DFT results

| compound | symmetry | system | functional | remark | result | experiment |
|---|---|---|---|---|---|---|
| Ru₃ZrN₄ | C2/m, monoclinic | - | PET-MAD-S 1.6 (machine-learned potential) | - | VRH shear modulus G 91.12 GPa; Young's modulus (Voigt–Reuss–Hill average) 247.5 GPa; Hill-averaged Poisson ratio 0.358; polycrystalline P-wave velocity 6.701 km/s; speed of sound (shear waves, polycrystal) 3.151 km/s; θD^el 487.1 K | - |
| Li₂Cu₄BiAsO₈ | P4mm, tetragonal | - | SevenNet-0 (machine-learned potential) | - | VRH shear modulus G 16.85 GPa; Young's modulus (Voigt–Reuss–Hill average) 45.98 GPa; elastic constant C11 77.21 GPa; elastic constant C12 65.89 GPa; elastic constant C13 44.72 GPa; elastic constant C33 60.60 GPa | - |
| fcc Cd | - | - | DFT-PBE | doubtful | average Fermi velocity 14.28 10⁵ m/s | - |
| MgBr₂ | - | 2D sheet | DFT-r2SCAN | without LO-TO splitting | highest Γ-point phonon frequency 338 1/cm | - |
| anatase TiO2 | I41/amd | +1% uniaxial strain along [110], other dimensions held | DFT-PBE | without LO-TO splitting | highest Γ-point phonon frequency 592 1/cm | unstrained TiO2 (anatase, I41/amd): highest zone-centre phonon 639 cm⁻¹ (powder, Raman) |
| pyrite-type PtP₂ | Pa3̄, cubic | - | DFT-PBEsol | - | lowest ω_opt(Γ) (< 0 if imaginary) 126.3 1/cm | - |
| Co₃Pd | Imm2, orthorhombic | - | MEAM (force field) | - | VRH shear modulus G 117.0 GPa; Young's modulus (Voigt–Reuss–Hill average) 307.3 GPa; Hill-averaged Poisson ratio 0.314; polycrystalline P-wave velocity 6.734 km/s; speed of sound (shear waves, polycrystal) 3.510 km/s; θD^el 505.4 K | - |
| W₂MoC₂Si | Amm2, orthorhombic | - | vdW-DF-cx | - | density of states within about 0.2 eV of the Fermi energy 0.428 states/eV per atom | - |
| MgSnO₃ | R3m, rhombohedral | ε_biax = -2% in the (0001) plane | optB88-vdW | - | volume per atom 14 Å³ per atom | - |
| Zr4AgCu | C2/m | +2.25% biaxial strain in the (010) plane, other dimensions held | DFT-r2SCAN | - | density of states within about 0.2 eV of the Fermi energy 0.613 states/eV per atom; strain energy per atom 15.04 meV per atom; mean in-plane stress (negative in compression) 5.107 GPa | - |
| NaSbO₃ | P4/mbm, tetragonal | - | DFT-r2SCAN | - | total-energy difference E − E_Pnma 29.57 meV per atom | - |
| FePdB₂ | Amm2, orthorhombic | - | DFT-r2SCAN | - | net magnetic moment μ 0.5 μB/atom | - |
| RuAl₂ | I4/mmm, tetragonal | - | DFT-PBE | - | volume per atom 14 Å³ per atom | - |
| MoSi2-type Au2Al | I4/mmm | - | revPBE | - | density of states within about 0.2 eV of the Fermi energy 0.236 states/eV per atom; average Fermi velocity 11.64 10⁵ m/s | - |
| GaB5N3Sb3 | C2 | - | PBE+D3(BJ) | - | formation energy from the elements 0.2 eV per atom | - |
| Sc3In2N5 | C2/m | - | DFT-PBE | doubtful | hole eff. mass (directional harmonic avg.) 0.499 m0 | - |
| TiCoCuAl | Pmmm, orthorhombic | constrained to the TiCoPtAl lattice | DFT-PBE | - | net magnetic moment μ 0.0 μB/atom | - |
| BeSnCTe | I212121 | at 1.5 GPa | DFT-PBEsol | doubtful | density of states within about 0.2 eV of the Fermi energy 0.184 states/eV per atom | - |
| Co₂In₃Si | Fd3̄m, cubic | - | DFT-PBE | - | volume per atom 16 Å³ per atom | - |
| ordered In₀.₂₅Sc₀.₅Al₀.₂₅N | P4̄m2, tetragonal | (001) in-plane biaxial strain of +1.5%, no out-of-plane cell relaxation | DFT-PBEsol | - | lowest ω_opt(Γ) (< 0 if imaginary) 107.2 1/cm; orientationally averaged electronic relative permittivity εr,∞ 6.568; mean long-wavelength refractive index 2.563 | - |
| SiO₂ | C2/c, monoclinic | - | PET-MAD-S 1.6 (machine-learned potential) | - | volume per atom 14 Å³ per atom | volume 17.22 Å³/atom (diffraction) |
| MgFeAu | Amm2, orthorhombic | external pressure of 5 GPa | PET-OMat-S (machine-learned potential) | - | volume per atom 15 Å³ per atom | - |
| ordered Ga₀.₅Al₁.₅O₃ | Cm, monoclinic | strained +2.4% in shear between [100] and [010] | DFT-PBEsol | - | me* 0.36 m0 | - |
| δ-NbN | - | - | optB88-vdW | - | average Fermi velocity 8.405 10⁵ m/s | - |
| WIrO4 | Cmmm | -2.4% uniaxial strain along [010] | optB88-vdW | - | volume per atom 11 Å³ per atom | - |
| La₄Al₃FeO₁₂ | Im3̄m, cubic | - | SevenNet-0 (machine-learned potential) | - | volume per atom 11 Å³ per atom | - |
| TlAl₂ | P3̄m1, trigonal | - | DFT-PBE | - | lowest ω_opt(Γ) (< 0 if imaginary) 20.24 1/cm | - |
| CoRu | P6₃/mmc, hexagonal | - | DFT-r2SCAN | - | density of states within about 0.2 eV of the Fermi energy 1.168 states/eV per atom; near-EF spin polarization 6.74 %; maximum local spin moment 1.815 μ_B | - |
| BaTiNi₂Sb₂ | R3m, rhombohedral | +2% [0001] uniaxial strain | DFT-PBEsol | - | density of states within about 0.2 eV of the Fermi energy 0.493 states/eV per atom; strain energy per atom 2.293 meV per atom; uniaxial stress (+ tensile, − compressive) 1.462 GPa | - |
| In₂SbI | P6₃mc, hexagonal | - | PET-OMat-S+D3(BJ) (machine-learned potential) | - | lowest ω_opt(Γ) (< 0 if imaginary) 13.08 1/cm | - |
| Ag3Cl2Br | P-6m2 | - | MACE-MPA-0 (machine-learned potential) | - | volume per atom 23 Å³ per atom | - |
| Ag₂CdGeSe₄ | Fmm2, orthorhombic | - | DFT-PBEsol | - | volume per atom 26 Å³ per atom | - |